| Crystal | Space group | System | Theory | Remark | Result | lab value |
|---|---|---|---|---|---|---|
| PbReS2Se2 | P3m1 | - | LDA | - | D(E) averaged from about 0.2 eV below to about 0.2 eV above E_F 0.784 states/eV per atom | - |
| Co4HfZrSi4 | C2/m | +2% biaxial strain in the (010) plane, other dimensions held | MACE-MPA-0 (machine-learned potential) | - | elastic strain energy 14.16 meV atom⁻¹; mean in-plane stress σ_∥ (positive = tensile) 7.927 GPa | - |
| KPb2PCl2 | #187 | - | r2SCAN0 | - | calculated bandgap 1.37 eV | - |
| NbMo3S8 | #44 | +1% biaxial strain parallel to (001), zero out-of-plane strain | r2SCAN+rVV10 | doubtful | D(E) averaged from about 0.4 eV below to about 0.4 eV above E_F 0.228 states/eV per atom | - |
| FeSe | - | 2D sheet | LDA | doubtful | E_f -0.16 eV/atom | - |
| HfSnC2 | #156 | - | HSE06@PBE | - | calculated bandgap 1.38 eV | - |
| InAlP2 | #115 | [110] axis strained uniaxially by -0.5% | PBE | - | average transverse strain 0.172 % | - |
| ZrCo6Ge6 | P6/mmm | - | PET-OMAD-S (machine-learned potential) | - | volume 12.7 A^3/atom | volume = 13.32 Å³/atom (diffraction) |
| Sc4Al3N7 | #166 | ε_biax = +2% in the (0001) plane | PBEsol | - | electron band mass 0.34 m0 | - |
| 2H-CuInO2 | P63/mmc | - | PBE | - | volume 14.2 A^3/atom | CuInO2 (R-3m): volume = 13.60 Å³/atom (diffraction) |
| As | #221 | - | RPBE+D3 | - | avg. Fermi velocity v_F 16.60 10⁵ m/s | - |
| CoCu | Cmmm | - | PBE | - | volume 11.6 A^3/atom | - |
| rock-salt AlAs | Fm-3m | - | LDA | - | volume 17.8 A^3/atom | AlAs (F-43m): volume = 22.67 Å³/atom (diffraction) |
| FeAsCl | #31 | - | PBE | - | electron band mass 0.87 m0 | - |
| NbMo5N6 | #12 | [001] axis strained uniaxially by -3% | PET-OMat-S (machine-learned potential) | - | volume 10.1 A^3/atom | - |
| GaAl2P2As | #44 | +4.5% shear, axes [001] and [100] | GFN1-xTB (tight binding) | - | elastic strain energy 6.414 meV atom⁻¹; shear stress σ_s 2.092 GPa | - |
| SrPbTi2O6 | #121 | [001] axis strained uniaxially by +2% | PBE | - | volume 12.4 A^3/atom | - |
| MgSiN2 | P-6m2 | - | SevenNet-0 (machine-learned potential) | - | volume 10.3 A^3/atom | - |
| HfGeW2O10 | #25 | ε_biax = -1% in the (001) plane | PBEsol | doubtful | elastic strain energy 3.939 meV atom⁻¹ | - |
| V7Ni6C8 | #175 | - | PBE | - | volume 9.8 A^3/atom | - |
| rhombohedral KNbO3 | R3m | - | BLYP | - | volume 13.8 A^3/atom | KNbO3 (P4mm): volume = 12.98 Å³/atom (diffraction) |
| MgFe2O4 | #141 | [100] axis strained uniaxially by -2.4% | PBEsol | - | maximum site-projected spin moment 3.688 μB; elastic strain energy 3.149 meV atom⁻¹; uniaxial stress σ (positive in tension) -3.515 GPa | MgFe2O4 (spinel, Fd-3m): ordered moment = 2.48 μB (for Fe, Fe3+ on octahedral B site, 14 mol% Mg on A sites, neutron diffraction) |
| face-centered cubic Pd | - | - | PBEsol | - | a-axis lattice constant 3.878 Å; crystal density 12.12 g/cm3; average nearest-neighbor distance 2.742 Å | a = 3.89 Å (fcc), density = 12 g/cm³ (near STP) |
| YPt3 | #221 | cell parameters taken from ScPt3 | PBEsol | - | average nearest-neighbor distance 2.795 Å; mean distance d_avg of the 12 nearest atoms from the Y site 2.795 Å | - |
| CoNiSi4 | #166 | uniaxial ε_[0001] = +1.5%, ε_⊥ = 0 | LDA | - | calculated bandgap 0.00 eV | - |
| pyrite-type MgTe2 | Pa-3 | - | PBEsol | - | calculated direct band gap 1.077 eV | - |
| Pb4SSe3 | Pmm2 | - | rev-vdW-DF2 | doubtful | electron band mass 0.14 m0 | - |
| SnSe | - | 2D sheet, +1.2% in-plane biaxial strain | HSE06@PBE | - | ionization energy 4.75 eV | - |
| rutile TiO2 | P42/mnm | - | HSE06 | - | calculated bandgap 3.31 eV | band gap = 3.0 eV (rutile, bulk) |
| LiMgPt4 | #174 | ε_biax = +2.4% in the (0001) plane | MACE-MPA-0 (machine-learned potential) | - | elastic strain energy 14.98 meV atom⁻¹; mean in-plane stress σ_∥ (positive = tensile) 6.118 GPa | - |
| AsS | #225 | - | PBE | doubtful | D(E) averaged from about 0.2 eV below to about 0.2 eV above E_F 0.684 states/eV per atom; avg. Fermi velocity v_F 11.16 10⁵ m/s | - |
| Na3Cd | #225 | - | LDA | - | lowest zone-center optical phonon frequency (negative if imaginary) 93.21 cm^-1 | - |